DFT results

r²SCAN+U run on LiFeF4 [No. 82] finished: volume = 24.2 Å³ per atom
DFT (PBE) run on MnRuAs [P-62m] finished: volume = 14.8 Å³ per atom [lab value: volume = 14.76 Å³/atom (diffraction)]
DFT (r2SCAN) run on MgAl2GeO6 [No. 146] finished: volume = 9.0 Å³ per atom
DFT (r2SCAN) run on Fe2(NH3)2S3 [No. 8] finished: volume = 15.3 Å³ per atom
DFT (r2SCAN) run on LaIr3Si2 [Imma] finished: volume = 16.6 Å³ per atom
hybrid DFT (HSE06) run on K3BP2 [No. 15] finished: volume = 29.3 Å³ per atom [lab value: volume = 29.20 Å³/atom (diffraction)]
DFT (r2SCAN) run on KYbPd2H6 [Fm-3m] finished: volume = 10.3 Å³ per atom
hybrid DFT (HSE06) run on NaHoF4 [No. 143] finished: volume = 12.0 Å³ per atom
r²SCAN+rVV10 run on CsZn2(BO3)F2 [No. 155] finished: volume = 16.4 Å³ per atom
DFT (r2SCAN) run on Be9Al2As8 [No. 81] finished: volume = 16.4 Å³ per atom
DFT (r2SCAN) run on CeRu5Al4 [C2/m], no spin finished: volume = 14.5 Å³ per atom
r²SCAN+rVV10 run on As2S [No. 11] finished: volume = 24.1 Å³ per atom